How well do first-principles methods describe triclinic Sn2P2O7?

Volume. Experiment gives 15.19 Å³/atom (293 K, diffraction) and 15.01 Å³/atom (93 K, diffraction). Calculations give 15.71 Å³/atom with r2SCAN.